Computed values

* orthorhombic BaPb3S4 in Cmmm, orthorhombic: r2SCAN (remark: doubtful) mean electronic relative permittivity 9.862, long-wavelength refractive index (mean over directions) 3.140
* chalcopyrite magnesium silicon diphosphide, +2.25% shear strain between [100] and [001]: PBEsol (remark: doubtful) mean electronic relative permittivity 8.903, long-wavelength refractive index (mean over directions) 2.984; vs experiment: unstrained MgSiP2 (I-42d): electronic permittivity 7.622 (single crystal, along c, ellipsometry)
* monoclinic Sc2CuAgSn2S6 in Cm, monoclinic, +1% uniaxial strain along [100]: PBEsol (remark: doubtful) mean electronic relative permittivity 12.20, long-wavelength refractive index (mean over directions) 3.492
* alpha-strontium metasilicate, +3.6% biaxial strain in the (001) plane, other dimensions held: r2SCAN+D3(BJ) mean electronic relative permittivity 2.569, long-wavelength refractive index (mean over directions) 1.603; vs experiment: unstrained SrSiO3 (C2/c): refractive index 1.637 (at 589 nm, greatest principal value)
* GaAl3P3N in Pmm2: r2SCAN (remark: doubtful) mean electronic relative permittivity 7.920, long-wavelength refractive index (mean over directions) 2.814
* Li2AgPSe4 in I-42m: r2SCAN mean electronic relative permittivity 5.903, long-wavelength refractive index (mean over directions) 2.430
* rhombohedral MgCd4SSe4 in R3m, rhombohedral: PBEsol (remark: doubtful) mean electronic relative permittivity 6.890, long-wavelength refractive index (mean over directions) 2.625
* monoclinic Au2Al2Se3Te in C2, monoclinic: r2SCAN+D3(BJ)-ATM mean electronic relative permittivity 8.072, long-wavelength refractive index (mean over directions) 2.841
* orthorhombic CsKAuSb in Ama2, orthorhombic: PBEsol (remark: doubtful) mean electronic relative permittivity 7.713, long-wavelength refractive index (mean over directions) 2.777
* orthorhombic HfZr2GeO8 in Cmm2, orthorhombic, on the lattice of HfTi2GeO8: GAM mean electronic relative permittivity 4.673, long-wavelength refractive index (mean over directions) 2.162
* rhombohedral Ba4As2HBr in R-3m, rhombohedral: SOGGA (remark: doubtful) mean electronic relative permittivity 6.827, long-wavelength refractive index (mean over directions) 2.613
* R-diniobium pentoxide in C2/m, monoclinic, -3% uniaxial strain along [001], other dimensions held: SG4 mean electronic relative permittivity 5.531, long-wavelength refractive index (mean over directions) 2.352; vs experiment: unstrained Nb2O5 (B, C2/c): refractive index 2.64 (at 632.8 nm)
* tetragonal Li2InGaSe4 in I-4, tetragonal: r2SCAN+D4 mean electronic relative permittivity 5.339, long-wavelength refractive index (mean over directions) 2.311, birefringence (extraordinary less ordinary index) 0.082
* monoclinic Y2SeS2 in C2/m, monoclinic: r2SCAN mean electronic relative permittivity 5.693, long-wavelength refractive index (mean over directions) 2.386
* tetragonal Be2CuInTe4 in I-42m, tetragonal, on the lattice of Be2CuGaTe4: PBEsol (remark: doubtful) mean electronic relative permittivity 9.887, long-wavelength refractive index (mean over directions) 3.144
* hexagonal FrLuTe2 in P63/mmc, hexagonal: HLE16 mean electronic relative permittivity 5.017, long-wavelength refractive index (mean over directions) 2.240, birefringence (extraordinary less ordinary index) -0.201
* RbCd2BO3BrCl in R3: r2SCAN mean electronic relative permittivity 2.470, long-wavelength refractive index (mean over directions) 1.572, birefringence (extraordinary less ordinary index) 0.017
* rhombohedral potassium metaniobate in R3m, rhombohedral: r2SCAN mean electronic relative permittivity 4.877, long-wavelength refractive index (mean over directions) 2.208, birefringence (extraordinary less ordinary index) -0.098; vs experiment: KNbO3 (Amm2): electronic permittivity 4.69, refractive index 2.33 (at 633 nm), size of the birefringence 0.1478 (single crystal)
* monoclinic MgZn3S2SeTe in Pm, monoclinic: r2SCAN mean electronic relative permittivity 5.753, long-wavelength refractive index (mean over directions) 2.399
* zircon-type hafnium(IV) silicate: r2SCAN mean electronic relative permittivity 3.707, long-wavelength refractive index (mean over directions) 1.925, birefringence (extraordinary less ordinary index) 0.053; vs experiment: HfSiO4 (phase not stated): electronic permittivity 3.8
* triclinic LuBr2Cl in P1, triclinic: GAM mean electronic relative permittivity 3.289, long-wavelength refractive index (mean over directions) 1.814
* orthorhombic RbKAgSb in Ama2, orthorhombic: r2SCAN+D4 mean electronic relative permittivity 6.250, long-wavelength refractive index (mean over directions) 2.500
* triclinic Mg2Cd2Se3S in P1, triclinic: r2SCAN mean electronic relative permittivity 5.470, long-wavelength refractive index (mean over directions) 2.339
* hexagonal RbBrF2 in P63/mmc, hexagonal, +0.75% shear strain between [0001] and [1-100]: r2SCAN mean electronic relative permittivity 2.110, long-wavelength refractive index (mean over directions) 1.453
* hexagonal triberyllium dinitride: AK13 mean electronic relative permittivity 4.447, long-wavelength refractive index (mean over directions) 2.109, birefringence (extraordinary less ordinary index) 0.135
* Ag2Ga2S3Te in C2: r2SCAN+D4 mean electronic relative permittivity 7.090, long-wavelength refractive index (mean over directions) 2.663
* rhombohedral SrMgCdAs2O8 in R3, rhombohedral: r2SCAN mean electronic relative permittivity 3.298, long-wavelength refractive index (mean over directions) 1.816, birefringence (extraordinary less ordinary index) -0.022
* trigonal AgTlSnCl6 in P312, trigonal: PBEsol mean electronic relative permittivity 3.726, long-wavelength refractive index (mean over directions) 1.930
* TaNb3N4O4 in Cm: PBEsol mean electronic relative permittivity 8.684, long-wavelength refractive index (mean over directions) 2.947
* rhombohedral cadmium(II) selenide in R3m, rhombohedral, on the lattice of CdS: r2SCAN+D4 mean electronic relative permittivity 6.316, long-wavelength refractive index (mean over directions) 2.513; vs experiment: unstrained CdSe (P63mc): refractive index 2.5 (single crystal, at 10000 nm); unstrained CdSe (wurtzite, P63mc): electronic permittivity 6.35
* monoclinic KBiO2 in C2/c, monoclinic: PBEsol mean electronic relative permittivity 4.391, long-wavelength refractive index (mean over directions) 2.096
* BeCu2SiS4 in I-42m, +3% biaxial strain in the (100) plane, other dimensions held: PBEsol (remark: doubtful) mean electronic relative permittivity 7.480, long-wavelength refractive index (mean over directions) 2.735